Calculated properties

PbFeGe in Ima2, no. 46 by MACE-MPA-0 (machine-learned potential) => average volume per atom 18.6 A^3/atom
HfSn$_2$F$_8$ in C2/m, no. 12, ε$_{biax}$ = +1.5% in the (001) plane by rev-vdW-DF2 => average volume per atom 17.2 A^3/atom
MoHfZr$_4$N$_6$ in C2/m, no. 12 by DFT-PBEsol => average volume per atom 13.1 A^3/atom
Ni$_3$CuBa$_2$P$_8$ in P-4m2, no. 115, -1.2% uniaxial strain parallel to [110] by PET-MAD-S 1.6 (machine-learned potential) => average volume per atom 17.7 A^3/atom
NaF$_2$H in R-3m, no. 166 by DFT-PBEsol => average volume per atom 11.9 A^3/atom [lab value: volume 11.98 Å³/atom (diffraction)]
IrAlF6 in R-3 by LC-ωPBE => average volume per atom 11.7 A^3/atom
BiZnAsO$_5$ in P-1, no. 2 by DFT-HSE06 => average volume per atom 13.6 A^3/atom
VScMg$_2$O$_6$ in R3, no. 146 by TM => average volume per atom 10.4 A^3/atom